C15 CeMg2 (Fd-3m) by PBEsol -> lattice parameter along the a axis 8.498 Å, crystal density 4.086 g/cc, average nearest-neighbor distance ⟨d_NN⟩ 3.177 Å [expt.: a = 8.733 Å (Cu2Mg type, X-ray diffraction), density = 3.907 g/cm³]
RuPt2 (Immm) by PBEsol -> D(E) averaged from about 0.2 eV below to about 0.2 eV above E_F 1.608 states/eV per atom, mean magnitude of the group velocity on the Fermi surface 3.340 10⁵ m/s
FeSe, sheet, -1.5% biaxial strain in its plane by PBEsol (remark: doubtful) -> D(E) averaged from about 0.2 eV below to about 0.2 eV above E_F 0.736 states/eV per atom
In3As2Sb (I-4m2) by PBE -> formation energy from the elements -0.19 eV atom⁻¹
SnPbHf2O6 (Amm2) by LDA -> conduction-band effective mass 0.33 m_0
TiRuNi2Si8 (Cmmm), at 16 GPa by PBE -> D(E) averaged from about 0.4 eV below to about 0.4 eV above E_F 0.279 states/eV per atom
Rb2PbSeSO6 (R-3m), at the lattice parameters of Rb2CdSeSO6 by HSE06 -> theoretical minimum direct energy gap 4.847 eV
ZrSnSe4 (Cmmm) by revTPSS (remark: doubtful: it includes the strain energy of another functional's geometry) -> formation energy from the elements -0.74 eV atom⁻¹
Cu3In (Pm-3m), at the lattice parameters of Cu3Ge by PBE -> average nearest-neighbor distance ⟨d_NN⟩ 2.635 Å, average distance from the In site to its 12 nearest neighbors 2.635 Å
demicheleite-(Br) (BiSBr) (Pnma), +1.5% uniaxial strain along [010] by PET-OMat-S+D3(BJ) (machine-learned potential) -> strain energy per atom 0.872 meV/atom, uniaxial stress (+ tensile, − compressive) 0.667 GPa
NbRuCo2 (Pmm2), +1% uniaxial strain along [100] by PBEsol -> D(E) averaged from about 0.4 eV below to about 0.4 eV above E_F 1.074 states/eV per atom, strain energy per atom 0.746 meV/atom, uniaxial stress (+ tensile, − compressive) 2.233 GPa
L21 MnCo2Sb by WC -> total magnetic moment per atom 1.44 Bohr magnetons per atom
ReNbTe4 (P3m1) by rev-vdW-DF2 -> V/N 25.9 Å3/atom
Bi2CTe (Cm) by PBE -> V/N 25.7 Å3/atom
ordered Zr0.25Ti0.75O2 (Cm), at 20 GPa by PBEsol (remark: doubtful) -> conduction-band effective mass 2.11 m_0
ordered In0.5Ga0.5Se (P4/mmm) by MACE-MPA-0 (machine-learned potential) (remark: without LO-TO splitting) -> ω_max(Γ) 141 cm⁻¹
PbZnSe2 (P-6m2) by rev-vdW-DF2 -> lattice parameter along the a axis 4.057 Å, lattice constant c 17.47 Å, crystal density 5.743 g/cc, average nearest-neighbor distance ⟨d_NN⟩ 2.596 Å, shortest Pb–neighbor distance in the first coordination shell 2.823 Å, distance from lead to the furthest atom in its first coordination sphere 2.823 Å
Ag6GaBi (Pmm2), under biaxial strain of -2.25% in the (001) plane, other dimensions fixed by PBEsol -> D(E) averaged from about 0.2 eV below to about 0.2 eV above E_F 0.283 states/eV per atom, ⟨σ_∥⟩ (tension positive) -5.010 GPa
AuTe2Cl (Cmcm) by PBE -> distance from tellurium to the furthest atom in its first coordination sphere 2.815 Å
HfTi2N3 (P-3m1) by PET-MAD-S 1.6 (machine-learned potential) -> elastic stiffness coefficient c44 185.0 GPa, Poisson's ratio (Voigt–Reuss–Hill average) 0.246, v_L (polycrystal) 7.173 km s⁻¹, speed of sound (shear waves, polycrystal) 4.164 km s⁻¹, Debye temperature from elastic constants 633.1 K
Ba2CaZr3O9 (P-3m1) by HSE06 -> theoretical minimum direct energy gap 4.969 eV
WZ InAs by SevenNet-l3i5 (machine-learned potential) (remark: without LO-TO splitting) -> ω_max(Γ) 202 cm⁻¹ [expt.: InAs (P63mc): highest zone-centre phonon = 217.2 cm⁻¹ (nanostructure, 78 K, Raman scattering)]
Ti3AlN (Pm-3m), -3% [110] uniaxial strain by PBE -> theoretical bandgap energy 0.00 eV
CoAgCu2Al6 (P3m1) by LDA -> D(E) averaged from about 0.2 eV below to about 0.2 eV above E_F 0.203 states/eV per atom
TaWS4, nanosheet, uniaxial strain of +3% parallel to the shortest primitive vector by PW91 -> workfunction 5.90 eV
Ag4CuNiSn2 (Pm), under biaxial strain of -3.6% in the (010) plane by PBE -> theoretical bandgap energy 0.00 eV
ordered Mg0.75Cd0.25O (Pm-3m), under biaxial strain of +2% in the (001) plane by HSE06@PBE -> theoretical bandgap energy 2.42 eV
zincite (ZnO), strained +4.5% in shear between [11-20] and [0001] by PBEsol+D3(BJ) -> theoretical bandgap energy 0.64 eV [expt.: unstrained ZnO (adamantine, P63mc): band gap = 3.3 eV (300 K)]
Cd2TeSe (P-4m2), -3% biaxial strain in the (001) plane by PBEsol+D3(BJ) -> V/N 29.8 Å3/atom
NaBiF2Br2 (P4mm), under biaxial strain of +1% in the (001) plane by PBE -> lattice strain Δd/d_0 of the (001) planes -1.330 %
Cu (Fm-3m) by LDA -> V/N 10.9 Å3/atom [expt.: volume = 11.81 Å³/atom (diffraction)]
2H-Si by GW (G0W0@LDA) -> theoretical minimum direct energy gap 1.541 eV [expt.: Si (phase not stated): smallest direct gap = 3.4 eV (4 K)]